Q: What does HSE06@PBE give for a (111) film of CaF2 (about 13 Å thick, with H for the outermost F)?
A: The calculated minimum direct band gap is 6.393 eV.

Task: estimate the PBEsol result for the (11-20) trigonal PbSi3C4 surface (space group P3m1, #156) (8.1 Å film) (remark: doubtful: the gap is so narrow that the bands may be crossed or inverted).
Answer: calculated minimum direct band gap 0.261 eV

Q: What does HSE06@PBE give for monoclinic platinum palladium fluoride PtPdF8 (space group C2, #5)?
A: The calculated minimum direct band gap is 2.440 eV.

Task: estimate the HSE06 result for the (11-20) trigonal In2AlAs2Sb surface (space group P3m1, #156) (6.5 Å film).
Answer: calculated minimum direct band gap 1.080 eV

In the lab, Bi2Se3 (R-3m) shows a band gap of 0.27 eV (tetradymite, 298 K).
Task: estimate the HSE06@PBE result for α-Bi2Se3.
Answer: calculated minimum direct band gap 0.753 eV

Q: What does HSE06 give for monoclinic sodium lanthanum lutetium sulfide Na2LaLuS4 (space group C2/m, #12)?
A: The calculated minimum direct band gap is 3.461 eV.

Q: What does HSE06@PBE give for the (110) orthorhombic cesium potassium telluride CsKTe3 surface (space group Cmc2_1, #36) (6.9 Å film)?
A: The calculated minimum direct band gap is 1.819 eV.

In experiments on bulk BaO (NaCl type, Fm-3m), the smallest direct gap is 3.98 eV (single crystal, 2 K, direct gap at X point).
Task: estimate the HSE06@PBE result for the (110) rock-salt BaO surface (space group Fm-3m, #225) (9.9 Å film).
Answer: calculated minimum direct band gap 2.741 eV

In experiments on AlN (P63mc), the band gap is 6.2 eV (2H, direct).
Q: What does HSE03 give for wurtzite AlN?
A: The calculated minimum direct band gap is 5.161 eV.

When bulk Si (phase not stated) is measured, the smallest direct gap is 3.4 eV (4 K).
Task: estimate the PBE0@PBE result for the (11-20) hexagonal diamond Si surface (15.3 Å film, hydrogen-capped).
Answer: calculated minimum direct band gap 2.416 eV

Experimentally, bulk LiCl (Fm-3m) has a band gap of 9.4 eV.
Q: What does HSEsol give for the (001) rock-salt LiCl surface (space group Fm-3m, #225) (5.1 Å film)?
A: The calculated minimum direct band gap is 7.153 eV.

Q: What does PBE give for the (11-20) trigonal Ga2AlAs2Sb surface (space group P3m1, #156) (8.3 Å film)?
A: The calculated minimum direct band gap is 1.237 eV.

Task: estimate the PBE0@PBE result for monoclinic SnGeS2Se2 (space group Pm, #6).
Answer: calculated minimum direct band gap 1.663 eV

In the lab, MgTa2O6 (P42/mnm) shows an optical gap of 4.28 eV (at an unstated temperature, from the absorption edge in transmission, on a single crystal).
Q: What does HSE06@PBE give for the (001) tetragonal magnesium tantalum oxide MgTa2O6 surface (space group P4_2/mnm, #136) (9.3 Å film)?
A: The calculated minimum direct band gap is 4.613 eV.

In experiments on bulk HfO2 (monoclinic, P21/c), the smallest direct gap is 5.61 eV (powder, 300 K, diffuse reflectance).
Q: What does HSE06@PBE give for the (001) rutile HfO2 surface (4.8 Å film)?
A: The calculated minimum direct band gap is 4.107 eV.

Experimentally, bulk As2Se3 (phase not stated) has a smallest direct gap of 2.2 eV (single crystal, optical absorption and photoconduction).
Q: What does HSE06 give for a sheet of As2Se3 (space group C2/m) (3 layers)?
A: The calculated minimum direct band gap is 1.203 eV.